Simulation summary

Task: estimate the DFT-PBEsol result for Al2CuNi (P2/m, #10) ((001) in-plane biaxial strain of +1%).
Answer: maximum first-shell Cu–neighbour separation r_max 2.737 Å and strain along the (001) plane normal -0.615 %

Q: What does revPBE give for FeCuBaYO5 (P4mm, #99) ([001] axis strained uniaxially by -1.5%)?
A: The net spin moment is 0.47 μ_B/atom.

Q: What does DFT-PBEsol give for FeNi (R-3m, #166)?
A: The volume is 10.8 Å³/atom.
As measured, FeNi (P4/mmm) has a volume of 11.49 Å³/atom (diffraction).

Task: estimate the PBE0@PBE result for a nanosheet of MoSe2.
Answer: calculated VBM–CBM gap 2.84 eV

Q: What does DFT-PBE give for a nanosheet of MoSTe (remark: doubtful)?
A: The E_vac − E_VBM is 5.46 eV.

Q: What does r2SCAN+D3(BJ) give for cubic K2SiF6 (Fm-3m, #225) ([001] axis strained uniaxially by +1.6%)?
A: The conduction-band effective mass is 0.57 mₑ.

Q: What does DFT-PBE give for β-Si3N4 ([0001] axis strained uniaxially by +0.8%)?
A: The E(ε) − E(0) is 0.978 meV/atom and the applied uniaxial stress (σ > 0 for tension) is 3.801 GPa.

Q: What does AM05 give for Ru (Fm-3m, #225)?
A: The volume is 13.3 Å³/atom.
As measured, Ru (P63/mmc) has a volume of 13.55 Å³/atom (diffraction).